Calculated properties

Q: What does Meep, on r2SCAN with the gap of HSE06 give for La3IrO7 (Cmcm)?
A: The wire-grid polarisation extinction ratio for 248 nm light is 4.9 dB and the wire-grid polarizer transmittance at 248 nm is 81 %.

Task: estimate the r2SCANh result for zinc-blende CdS (F-43m, #216).
Answer: theoretical band-gap energy 2.13 eV
Measurements on CdS (F-43m) find a band gap of 2.5 eV (cubic, direct).

Task: estimate the r²SCAN result for Li3MoO4 (P-1, #2).
Answer: theoretical lowest direct bandgap 1.15 eV

Task: estimate the r2SCAN+D4 result for PtS2 (R-3m, #166).
Answer: cell volume per atom 20.0 Å3/atom
When PtS2 (P-3m1) is measured, the volume is 18.26 Å³/atom (diffraction).

Task: estimate the r²SCAN result for Sr3Cu4Zn4 (Immm, #71).
Answer: cell volume per atom 20.4 Å3/atom

Task: estimate the r²SCAN result for a (111)-oriented BaCuTe2 surface (P4/nmm, #129).
Answer: surface energy γ 0.30 J m-2

Task: estimate the Boltzmann equation in r2SCAN, with O's mass set to 86 result for GaGeO3 (P-31m) (temperature: 300, mass of: O, mass: 86.0).
Answer: wave-like tunneling fraction of the lattice thermal conductivity at room temperature from the Boltzmann transport equation in r2SCAN with the mass of one element altered 2.47 %, four-phonon contribution to the total scattering rate of heat-carrying phonons at room temperature with one element's mass modified (BTE, r2SCAN) 3.5 %, Λ50 at room temperature (phonon BTE, r2SCAN, mass of one element changed) 69.7 nm, BTE-calculated LTC along the a axis at room temperature using r2SCAN with one element assigned a different mass 17.09 W m⁻¹ K⁻¹, κL along b at room temperature (r2SCAN, phonon BTE, modified mass for one element) 17.09 W m⁻¹ K⁻¹ and lattice thermal conductivity along the c axis at room temperature (BTE, r2SCAN, one element's mass modified) 11.11 W m⁻¹ K⁻¹

Task: estimate the r2SCAN+rVV10 with the gap of HSE06, with independent particles result for chalcopyrite AgAlSe2 (gap: HSE06, wavelength: 193, period: 100, width: 30, height: 250).
Answer: optical constant n of the film at a wavelength of 193 nm 2.40 and imaginary refractive index k of the film at 193 nm 1.55